Simulation summary

With PET-OMAD-S (machine-learned potential), we obtain for NaIn3P2Se2 [P-4m2] a lowest optical phonon at the zone centre (negative if imaginary) of 36.41 cm⁻¹.
In experiments on KN3 (I4/mcm), the volume is 16.62 Å³/atom (diffraction). With HSE06 hybrid DFT, we obtain for KN₃ [P4/mmm, no. 123] a volume of 17.9 Å³ per atom.